compound, space group, case, theory, theoretical band gap [eV], experimental value
orthorhombic copper diselenide (010) surface, -, 12.5 Å film, DFT (r2SCAN), 0.00, "bulk CuSe2 (Pa-3): band gap = 0 eV (a metal, no gap)"
tantalum(V) oxide (010) surface, Cmmm, 19.5 Å film, HSE03, 2.10, bulk Ta2O5 (phase not stated): band gap = 3.9 eV
SnPbO₂, Imma, "free-standing 2D crystal, 2 layers", PBE0@PBE, 2.81, -
NaSrAs, P-62m, "(10-10) surface, 20.2 Å film", PBE0@PBE, 1.74, -